DFT results

[r²SCAN+rVV10] SnSi2Ge3 (P3m1), +0.5% biaxial strain in the (0001) plane: mean atomic volume = 23.7 Å³/atom
[DFT (PBE)] Ca2SbVO6 (I4/m): mean atomic volume = 12.1 Å³/atom
[MACE-MPA-0 (machine-learned potential)] HfWO5 (#107): mean atomic volume = 20.0 Å³/atom
[PET-OMat-S (machine-learned potential)] Pd5TlAs (#123), +1% uniaxial strain parallel to [100]: mean atomic volume = 17.0 Å³/atom
[DFT (PBE)] ScAl3C3 (P63/mmc): mean atomic volume = 11.7 Å³/atom; vs experiment: volume 11.68 Å³/atom (diffraction)
[CHGNet 0.3.0+D3(BJ) (machine-learned potential)] WMoSSe3 (#156), (0001) biaxial strain, ε = -2%: mean atomic volume = 18.8 Å³/atom
[rigid-ion Morse (force field)] ZnO (zinc oxide), -1.5% uniaxial strain parallel to [0001]: mean atomic volume = 11.6 Å³/atom; vs experiment: unstrained ZnO (P63mc): volume 11.90 Å³/atom (293 K, diffraction)
[DFT (PBEsol)] Li2F (P-3m1), +0.8% uniaxial strain along [11-20]: mean atomic volume = 11.9 Å³/atom
[EAM (force field)] Cu (copper) (#139) (remark: doubtful: it relaxed to a cell whose proportions differ from the given one's by over 8%): mean atomic volume = 12.2 Å³/atom; vs experiment: Cu (Fm-3m): volume 11.81 Å³/atom (diffraction)
[rigid-ion Morse (force field)] ordered Ge0.25Si0.75O2 (#143), 3 GPa: mean atomic volume = 16.2 Å³/atom
[DFT (PBE)] face-centered cubic lithium, (111) biaxial strain, ε = +3%: mean atomic volume = 21.8 Å³/atom; vs experiment: unstrained Li (Fm-3m): volume 21.35 Å³/atom (diffraction)
[MACE-MPA-0 (machine-learned potential)] PtPdSi2 (#9), (010) biaxial strain, ε = +2%: mean atomic volume = 15.3 Å³/atom